rhombohedral B$_{2}$NSb in R3m by WC => average volume per atom 11.9 A^3/atom
TaZrTi2O8 in Cmm2 by SevenNet-0 (machine-learned potential) => lowest zone-centre optic mode frequency (negative when imaginary) 82.48 cm-1
MgZnO2 in P3m1 by HSE06+D3(BJ) => calculated bandgap energy 3.50 eV [measured: Mg0.5Zn0.5O (alloy): band gap = 4.5 eV (film)]
tetragonal LaNbO$_{4}$ in P$\bar{4}$m2, at the lattice parameters of YNbO$_{4}$ by GW (G0W0@PBE) => calculated smallest direct gap 2.227 eV [measured: unstrained LaNbO4 (monoclinic fergusonite, C2/c): band gap = 4.35 eV (powder, UV-vis diffuse reflectance)]
monoclinic PbSn$_{3}$O$_{4}$ in Cm, under 1 GPa by rev-vdW-DF2 => m$_{e}$* 0.28 m₀
tetragonal TmPr$_{4}$Fe$_{10}$As$_{10}$ in I4/m by GGA-PBE => formation enthalpy -0.62 eV/atom
BaSnZr2O6 in Pmm2 by r²SCAN => m$_{e}$* 0.85 m₀
matlockite (PbFCl), (001) plane strained biaxially by -0.75% by GGA-PBEsol => lattice parameter along the a axis 4.031 angstrom, lattice parameter c 7.255 angstrom, density ρ 7.372 g cm⁻³, average nearest-neighbor distance ⟨d$_{NN}$⟩ 2.691 angstrom, shortest Cl–X distance (X in the first shell) 3.042 angstrom, distance from chlorine to the furthest atom in its first coordination sphere 3.554 angstrom [measured: unstrained PbFCl (matlockite, P4/nmm): a = 4.106, c = 7.23 Å (299 K, X-ray diffraction), density = 7.12 g/cm³ (microbalance)]
tetragonal Si$_{2}$CGe in P$\bar{4}$m2, under uniaxial strain of +2% in the [110] direction, other dimensions fixed by GGA-PBEsol => E$_{strain}$ 3.646 meV atom⁻¹, uniaxial stress σ (positive in tension) 4.152 GPa
tetragonal ZrSiTe in P4/nmm by LDA (remark: doubtful: it relaxed to a cell whose proportions differ from the given one's by over 8%; without LO-TO splitting) => maximum zone-center phonon frequency (no LO-TO splitting) 336 cm-1
LiNbCl3 in P63/mmc by revPBE => formation enthalpy -1.09 eV/atom
Co2PdPtCu4 in P4mm, +0.75% biaxial strain in the (001) plane by MACE-MPA-0 (machine-learned potential) => average volume per atom 12.8 A^3/atom
trigonal Sn$_{2}$S$_{3}$Te in P3m1, (0001) plane strained biaxially by +2.4% by PBE+D3(BJ) => average volume per atom 25.2 A^3/atom
antiperovskite Sc$_{3}$AlC by GGA-PBE => density ρ 3.143 g cm⁻³, average nearest-neighbor distance ⟨d$_{NN}$⟩ 2.443 angstrom, lattice parameter along the a axis 4.512 angstrom, ⟨d⟩ from the Al site to its 12 NNs 3.191 angstrom [measured: a = 4.48 Å (perovskite)]
Cd4Mg4Te7Se in P3m1 by PET-OMat-S (machine-learned potential) => C$_{44}$ 11.11 GPa
orthorhombic KAlRu$_{2}$O$_{6}$ in Imm2, (001) plane strained biaxially by -0.5% by GGA-PBEsol (remark: doubtful: the average over energy may be far from the value at the Fermi level itself, and can even change the other way) => DOS within ~0.2 eV of E$_{F}$ 0.643 states/eV per atom